Q: What does PBE+D3(BJ) give for the (11-20) surface of Al2B3As5 [R3m] (3.6 Å film)?
A: The ionisation energy is 5.34 eV.

Q: What does DFT (PBEsol) give for the (001) face of titanium(IV) oxide(B) [C2/m] (12.5 Å film)?
A: The ionisation energy is 6.97 eV.
Measurements on TiO2 (P42/mnm) find an ionisation energy of 7.57 eV (single crystal, (001) face, UPS work function plus XPS valence-band edge).

Task: estimate the rev-vdW-DF2 result for a free-standing 2D crystal of rhombohedral CrTiCl6 [R3] (1 layer).
Answer: ionisation energy 5.43 eV

Q: What does DFT-LDA give for the (010) face of monoclinic ZnMgO2 [Cm] (8.2 Å film)?
A: The ionisation energy is 5.77 eV.

Task: estimate the HSE06@PBE result for the (100) surface of BaCdSbF [P4/nmm] (4.6 Å film).
Answer: ionisation energy 4.01 eV

Task: estimate the DFT (PBEsol) result for the (001) surface of GeSiN2O [P21] (14.4 Å film).
Answer: ionisation energy 6.54 eV

Task: estimate the rVV10 result for a free-standing 2D crystal of r-boron nitride (1 layer).
Answer: ionisation energy 5.83 eV

Task: estimate the DFT-LDA result for the (11-20) face of rhombohedral Ga3In2P5 [R3m] (5.9 Å film).
Answer: ionisation energy 5.45 eV

Q: What does r2SCAN+D4 give for the (0001) face of α-quartz silicon(IV) oxide [P3221] (11.0 Å film)?
A: The ionisation energy is 8.73 eV.
As measured, SiO2 (amorphous) has an ionisation energy of 9.4 eV.

Task: estimate the DFT-LDA result for a sheet of SbBr3 [R-3] (2 layers).
Answer: ionisation energy 7.08 eV

Q: What does DFT (PBE) give for the (11-20) face of hexagonal SnSiC2 [P63mc] (8.4 Å film)?
A: The ionisation energy is 4.68 eV.

Task: estimate the DFT (PBE) result for S substituting for Se in a sheet of GeSe (1 in 18).
Answer: ionisation energy 4.53 eV